{"formula": "spinel cadmium aluminate", "sg": "Fd-3m", "xc": "MACE-MPA-0 (machine-learned potential)", "volume per atom [Å³ per atom]": 10.8}
{"formula": "Al₃Ga₃AsP₅", "sg": "Cm", "xc": "PET-MAD-S 1.6 (machine-learned potential)", "volume per atom [Å³ per atom]": 20.8}
{"formula": "TaNbN", "sg": "P1", "xc": "DFT-PBEsol", "volume per atom [Å³ per atom]": 13.1}
{"formula": "lautite (CuAsS)", "xc": "DFT-PBE", "volume per atom [Å³ per atom]": 19.9, "experiment": "volume = 19.37 Å³/atom (diffraction)"}
{"formula": "Se₇S", "sg": "I4/mmm", "xc": "PET-OMat-S (machine-learned potential)", "volume per atom [Å³ per atom]": 22.0}
{"formula": "Al₃InP₂AsSb", "sg": "Pm", "xc": "DFT (r2SCAN)", "volume per atom [Å³ per atom]": 24.4}
{"formula": "rocksalt aluminum arsenide", "sg": "Fm-3m", "xc": "DFT-PBEsol", "volume per atom [Å³ per atom]": 18.1, "experiment": "AlAs (F-43m): volume = 22.67 Å³/atom (diffraction)"}
{"formula": "NaNbN2", "sg": "R-3m", "xc": "SCAN", "volume per atom [Å³ per atom]": 11.8}